r2SCAN predicts that W₈NbMo (P1̄, no. 2) (-4.5% biaxial strain in the (001) plane) (remark: without LO-TO splitting) has a highest Γ-point phonon frequency of 296 cm^-1. r2SCAN gives SrCaAuSb (F-43m) (+1.5% uniaxial strain along [100]) a total energy per atom referenced to zero strain of 0.948 meV atom⁻¹ and a stress along the uniaxial loading direction (positive for tension) of 0.711 GPa. r2SCAN+SOC gives CsYIn₂I₆ (R3, no. 146) an E_form of -1.34 eV atom⁻¹. SOGGA predicts that VNbMoP3 (R3) (+1.6% biaxial strain in the (0001) plane) has a V/N of 14.4 Å³/atom. SevenNet-l3i5 (machine-learned potential) predicts that Pd₄Pt₄Ag (I4/mmm, no. 139) has a C44 of 82.00 GPa, a highest Γ-point phonon frequency of the simulation cell of 173.7 cm^-1, a formation energy referenced to the I4/mmm phases of Pt₈Ag and Pd₈Ag of -33.50 meV atom⁻¹, a ν_VRH of 0.379, a polycrystalline longitudinal sound velocity of 4.167 km s⁻¹ and an aggregate shear-wave velocity VS of 1.839 km s⁻¹. r2SCAN gives ordered Mg₀.₅Cd₀.₅S (P4̄m2, no. 115) (-2.4% biaxial strain in the (001) plane) a V/N of 23.6 Å³/atom. r2SCAN gives Co (cobalt) (R3̄m, no. 166) a net spin moment of 1.79 Bohr magnetons per atom. As measured, Co (hcp, P63/mmc) has a saturation moment per atom of 1.71 μB. OFR2 gives NbO (Pm-3m) a calculated band-gap energy of 0.00 eV. As measured, it has a band gap of 0 eV (a metal, no gap). AM05 gives 2H-SiC (P63mc) (-4.5% uniaxial strain along [0001]) a V/N of 9.9 Å³/atom. In the lab, unstrained SiC (P63mc) shows a volume of 10.34 Å³/atom (diffraction). LDA gives NaSrP (R-3m) (remark: doubtful: it includes the strain energy of another functional's geometry) an E_form of -0.78 eV atom⁻¹. PET-OMAD-S+D3(BJ) (machine-learned potential) predicts that Zn₂Cd₃SSe₄ (Imm2, no. 44) (-0.75% biaxial strain in the (001) plane) has a total energy per atom referenced to zero strain of 0.441 meV atom⁻¹ and an average in-plane stress (tensile positive) of -0.396 GPa. HSE06 predicts that In₂NBi (P4/nmm, no. 129) has a V/N of 21.6 Å³/atom. TPSS predicts that OsB (osmium monoboride) (P6̄m2, no. 187) has a V/N of 10.4 Å³/atom. vdW-DF2 predicts that Ca₂SF₂ (P3̄m1, no. 164) (+1.5% shear strain between [0001] and [1-100]) has a total energy per atom referenced to zero strain of 0.586 meV atom⁻¹ and a σ_shear of 0.684 GPa. HSE06 gives YScGe (P4/nmm, no. 129) a lowest zone-center optical phonon frequency (negative if imaginary) of 101.2 cm^-1. HSE06 predicts that ZrPtPb (F-43m) has a calculated band-gap energy of 1.11 eV. LDA predicts that CaYTeSe (Cm, no. 8) has a density of states N(E) averaged over approximately EF ± 0.4 eV of 0.415 states/eV per atom. MACE-MPA-0 (machine-learned potential) predicts that Ti₄RhIn (P4/mmm, no. 123) (remark: without LO-TO splitting) has a highest Γ-point phonon frequency of 289 cm^-1. HSE06 gives Ga₂B₂P₃Sb (R3m, no. 160) (on the lattice of Al2B2P3Sb) a calculated Eg^dir of 1.292 eV. HSE06 gives HfTi₂N (Cmmm, no. 65) a B0 of 166 GPa. DD-RSH-CAM+SOC gives KRbCaZn2Se4 (Cm) a calculated Eg^dir of 3.479 eV. optB88-vdW predicts that TiMnRhSi (F4̄3m, no. 216) has an E_form of -0.71 eV atom⁻¹. PET-MAD-S 1.6 (machine-learned potential) gives Zn₃HgW₂O₈ (P1, no. 1) (-2.4% uniaxial strain along [001]) a V/N of 13.9 Å³/atom. r2SCAN predicts that Ba₂Pt₂ZnCd (C2/m, no. 12) has a density of 8.494 g cm⁻³, a nearest-neighbor distance averaged over all atoms of 2.858 Å, a unit-cell edge length a of 19.80 Å, a length of lattice vector b of 4.516 Å, a length of lattice vector c of 8.065 Å and a conventional-cell β of 114.0 deg.